Calculated properties

We ran DFT (r2SCAN) on a neutral vacant oxygen site (next to 2 Bi and 1 Pt) in NiPtBi2O8 (nickel platinum bismuth oxide) (P2/m, monoclinic) (24-atom simulation cell) and found that its mean outward shift of the defect site's first shell of neighbours is -0.056 Å and its largest shift of a host atom is 0.139 Å.
When a gallium substitutional on bismuth in Bi2O2Se (I4/mmm, tetragonal) (25% Ga doping) is calculated with hybrid DFT (HSE06), the lattice constant a is 3.844 Å, the lattice constant c is 12.41 Å, the mean distance from the doped site to its 4 nearest neighbours is 1.898 Å and the change in volume per atom is -0.291 %.
We ran SevenNet-0 (machine-learned potential) on the (11-20) surface of Ni3Ga2Al (P-3m1) (8.1 Å film) and found that its surface energy is 0.88 J/m2.
When a neutral H interstitial in H3CuZnO3Cl (P21/m) (36-atom cell) is calculated with DFT (PBEsol) (remark: doubtful: the moment doesn't fit the electron count, so bands are partly filled on this k-mesh), the net spin moment of the cell is 2.191 μB and the largest spin moment on one atom is 0.587 μB.
We ran TPSS on a (110) slab of Mg3BN3 (P4/mmm, tetragonal) (10.9 Å thick film) and found that its electron affinity is 3.05 eV.
When Au2CuSn3 (P6322) is calculated with PET-MAD-S 1.6 (machine-learned potential), the lowest optical phonon at the zone centre (negative if imaginary) is 33.44 cm⁻¹.
We ran PBEsol+U on LaCrS3 (Pnma) and found that its largest spin moment on one atom is 3.251 μB.
When a neutral vacant antimony site (next to 3 Cu) in Ba2PtCuSb2 (barium platinum copper antimonide) (P-6m2, hexagonal) (24-atom simulation cell) is calculated with OFR2, the density of states within about 0.4 eV of the Fermi level is 0.330 states/eV per atom.
We ran HISS on the (11-20) surface of BaMgBiH (P3m1) (12.0 Å film) and found that its electron affinity is 2.67 eV.
We ran HSE12s on a sheet of NpO2F2 (R-3m) (1 layer) and found that its net moment is 0.20 μB/atom.
When Si substituting for Au in delta-AuSn (P63/mmc) (1 in 16) is calculated with HSE12s, the density of states within about 0.4 eV of the Fermi level is 0.318 states/eV per atom.
When a (11-20) slab of Mn4ZnGaC2 (manganese zinc gallium carbide) (P-6m2, hexagonal) (7.1 Å thick film) is calculated with DFT (PBEsol), the net moment is 0.99 μB/atom.
We ran DFT (r2SCAN) on a platinum substitutional on nickel in Heusler Ni2LiGe (Fm-3m, cubic) (1 out of 16) and found that its lattice constant a is 5.648 Å, its mean distance from the doped site to its 8 nearest neighbours is 2.512 Å and its change in volume per atom is 1.713 %.
When the (10-11) surface of Fe3GaAl (R-3m) (16.7 Å film) is calculated with DFT (r2SCAN) (remark: doubtful), the work function is 4.34 eV.
We ran DFT (LDA) on A15 PtMo3 and found that its density of states within about 0.4 eV of the Fermi level is 0.978 states/eV per atom.
When a (100) slab of YbNi2P2 (ytterbium nickel phosphide) (I4/mmm, tetragonal) (11.5 Å thick film) is calculated with MS-PBEl (remark: doubtful), the density of states within about 0.2 eV of the Fermi level is 0.468 states/eV per atom.
We ran PBEsol+DMFT on an iron substitutional on cobalt (site 1 of 2) in intermetallic MoCo3 (I4/mmm, tetragonal) (16.7% Fe doping) and found that its largest lasting moment of a d shell in the paramagnet is 1.405 μB and its largest instantaneous moment of a d shell is 2.169 μB.
We ran r²SCAN+rVV10 on a zinc substitutional on silver (8-fold site) in intermetallic Mg5Ag4Cu (P4/mmm, tetragonal) (1 out of 16) and found that its density of states within about 0.4 eV of the Fermi level is 0.258 states/eV per atom.
We ran hybrid DFT (HSE06) on a neutral As vacancy (next to 1 As, 2 Au and 1 Ni) in NiAu3As8 (R-3) (24-atom cell, from the pure elements) (remark: doubtful: it includes the strain energy of another functional's geometry) and found that its defect formation energy is 1.33 eV.
We ran DFT (PBEsol) on MnFe2Ge (manganese iron germanide) (F-43m, cubic) and found that its elastic Debye temperature is 504.9 K.
When Sr4Pt2Pd (R-3m) is calculated with DFT (r2SCAN), the bulk modulus is 45 GPa.
When intermetallic NbCo2Ni (R-3m, rhombohedral) is calculated with DFT (r2SCAN) (remark: doubtful), the volume is 11.9 Å³/atom.
We ran DFT (PBEsol) on intermetallic Ca3Mg2Au3 (P63/mcm, hexagonal) and found that its density of states within about 0.4 eV of the Fermi level is 0.544 states/eV per atom.
We ran HISS on a (010) slab of intermetallic Mg2La3Au3Sn (Amm2, orthorhombic) (19.6 Å thick film) (remark: doubtful: it includes the strain energy of another functional's geometry) and found that its surface energy is 1.16 J/m2.
We ran LAK on a neutral Sn vacancy (4-fold site) in Pd2Sn4Sb (R-3m) (28-atom cell) and found that its density of states within about 0.4 eV of the Fermi level is 0.421 states/eV per atom.
We ran DFT (r2SCAN) on the (001) surface of Ti3Rh (Cmcm) (8.8 Å film) and found that its density of states within about 0.2 eV of the Fermi level is 1.135 states/eV per atom.
When TaVPd6 (P4/mmm) is calculated with PBEsol+DMFT, the largest lasting moment of a d shell in the paramagnet is 2.706 μB and the largest instantaneous moment of a d shell is 2.994 μB.
When Sc2Lu2CS3 (Cmmm, orthorhombic) is calculated with DFT (PBEsol), the volume is 17.0 Å³/atom.
We ran r²SCAN+SOC on Cs2Rb2HgBi2 (R-3m) and found that its mean electron mass is 0.26 m_e.
When a (10-11) slab of intermetallic Nb7Fe6 (R-3m, rhombohedral) (12.6 Å thick film) is calculated with r²SCAN+rVV10, the density of states within about 0.2 eV of the Fermi level is 0.923 states/eV per atom, the spin polarisation near the Fermi level is 2.93 % and the largest spin moment on one atom is 3.078 μB.
We ran rVV10 on Sb substituting for S in GaS (R-3m) (1 in 26) and found that its computed widest gap near the Fermi level is 0.723 eV and its computed gap between filled and empty levels is 0.000 eV. Measurements on GaS (3-layer polytype, R-3m) find a band gap of 2.55 eV (film, room-temperature photoluminescence).
When intermetallic IrCu2Al3 (P4/mmm, tetragonal) is calculated with HSEsol, the density of states within about 0.4 eV of the Fermi level is 0.259 states/eV per atom.